Simulation summary

DFT (PBE) predicts that Ti2ZrN3 (P2/m) (remark: doubtful: it includes the strain energy of another functional's geometry) has a ΔH_f of -1.67 eV/atom.
DFT (PBE) gives C2Si (P3m1) (-3.6% biaxial strain in the (0001) plane, other dimensions held) (remark: without LO-TO splitting) a top zone-centre optical mode of 1142 cm^-1.
r2SCAN+rVV10 predicts that MoW3S8 (molybdenum tungsten sulfide) (Imm2) (-3% biaxial strain in the (010) plane) has a direction-averaged hole mass m_h (harmonic mean) of 0.847 m₀, a strain-induced change in total energy of 33.35 meV per atom and a ⟨σ_∥⟩ (tension positive) of -10.25 GPa.
PET-OMAD-S (machine-learned potential) gives YInN2 (yttrium indium nitride) (P4/nmm) (on the lattice of ScInN2) a c44 of 119.7 GPa, a ν (Hill average) of 0.279, a polycrystalline longitudinal sound velocity of 7.578 km/s, a S-wave velocity of the polycrystalline material of 4.193 km/s and a Debye temperature from elastic constants of 609.7 K.
In experiments on unstrained Cu (Fm-3m), the volume is 11.60 Å³/atom (diffraction). DFT (PBEsol) predicts that hcp Cu (P63/mmc) (-1.2% biaxial strain in the (11-20) plane) has a cell volume per atom of 11.2 Å³/atom.
MACE-MPA-0 (machine-learned potential) gives SnGe2SiO8 (Pmmn) a cell volume per atom of 10.0 Å³/atom.
TPSS predicts that NaWO2 (sodium tungsten oxide) (R-3m) has a mean density of states in a window of roughly ±0.2 eV centred on E_F of 0.215 states/eV per atom and a mean carrier speed at the Fermi energy of 7.052 10⁵ m/s.
optB88-vdW predicts that Mg2Cd2S3Te (P3m1) has a conduction-band effective mass of 0.15 m₀.
DFT (PBE) gives cesium strontium bromide (Pm-3m) (on the lattice of CsCaBr3) an arithmetic mean of the Voigt and Reuss shear moduli of 10.91 GPa, a Young's modulus E in the Hill approximation of 29.16 GPa, a c11 of 67.98 GPa, a c12 of 10.45 GPa and a c44 of 4.92 GPa.
HSE06@PBE gives Ge2SiN4 (Pm) (+3% biaxial strain in the (001) plane, other dimensions held) a calculated band gap of 3.67 eV.
DFT (PBEsol) gives a sheet of MoTe2 (+1.5% uniaxial strain in its plane, at right angles to a shortest lattice vector) a mean density of states in a window of roughly ±0.2 eV centred on E_F of 0.250 states/eV per atom.
DFT (PBE) predicts that Ga2TeS (Ima2) (-0.75% biaxial strain in the (001) plane) (remark: doubtful: the gap is so narrow that the bands may be crossed or inverted) has a calculated band gap of 0.02 eV.